Calculated properties

r2SCAN gives Ag2HgSnTe4 (#121) a mean atomic volume of 34.0 A^3/atom.
r2SCAN+rVV10 gives Li3Y2As2P (R3m) a mean atomic volume of 18.6 A^3/atom.
HSE06 gives TaRhSn (F-43m) a mean atomic volume of 19.2 A^3/atom.
PBE predicts that BaAuAl<sub>2</sub>Ge (I4mm) has a mean atomic volume of 22.8 A^3/atom.
r2SCAN gives RhCuAl (P4mm) a mean atomic volume of 12.7 A^3/atom.
r2SCAN gives Ni<sub>2</sub>BeSi (P6<sub>3</sub>/mmc) a mean atomic volume of 10.4 A^3/atom.
r2SCAN+rVV10 gives KBiO2 (I4/mcm) a mean atomic volume of 17.3 A^3/atom. As measured, KBiO2 (C2/c) has a volume of 18.92 Å³/atom (diffraction).
HSE06 gives CsK(ClO<sub>4</sub>)<sub>2</sub> (P4) a mean atomic volume of 18.4 A^3/atom.
r2SCAN predicts that Li2ScCuAs2 (#156) has a mean atomic volume of 15.4 A^3/atom.
r2SCAN predicts that Y<sub>3</sub>Pt<sub>5</sub>Al<sub>6</sub> (C2/m) has a mean atomic volume of 18.0 A^3/atom.
HSEsol predicts that Cs<sub>2</sub>LaInI<sub>6</sub> (Fm-3m) has a mean atomic volume of 52.5 A^3/atom.
r2SCAN+rVV10 gives KAuTe (P63/mmc) a mean atomic volume of 30.3 A^3/atom. When it is measured, the volume is 30.36 Å³/atom (diffraction).
PBE predicts that LaOsAl4Si2 (P4/mmm) has a mean atomic volume of 18.6 A^3/atom.
r2SCAN gives NaTh2O3F3 (P3) a mean atomic volume of 13.6 A^3/atom.
r2SCAN+rVV10 gives InSn2Ge2Te (P-3m1) a mean atomic volume of 30.9 A^3/atom.
r2SCAN predicts that TlTaB<sub>2</sub>O<sub>6</sub> (Ama2) has a mean atomic volume of 14.0 A^3/atom.
r2SCAN+rVV10 predicts that TlBa<sub>2</sub>TaO<sub>6</sub> (I4/m) has a mean atomic volume of 14.8 A^3/atom.
r2SCAN predicts that CeNi<sub>3</sub>RhB (P6/mmm) has a mean atomic volume of 13.0 A^3/atom.
PBE predicts that YRh<sub>2</sub>Si<sub>2</sub> (Fmmm) (no spin) has a mean atomic volume of 17.3 A^3/atom.
r2SCAN+rVV10 predicts that Fe4Br2Cl13 (P1) has a mean atomic volume of 24.8 A^3/atom.
r2SCAN gives NbIrAl (Cmcm) a mean atomic volume of 15.4 A^3/atom.
r2SCAN predicts that VCr2Si6 (I4/mmm) has a mean atomic volume of 11.9 A^3/atom.
PBE gives γ-Be<sub>2</sub>(BO<sub>3</sub>)F a mean atomic volume of 10.4 A^3/atom. In the lab, Be2(BO3)F (C2/c) shows a volume of 10.13 Å³/atom (diffraction).
r2SCAN predicts that Sr<sub>3</sub>In<sub>2</sub>Si<sub>3</sub>O<sub>12</sub> (Ia-3d) has a mean atomic volume of 12.6 A^3/atom.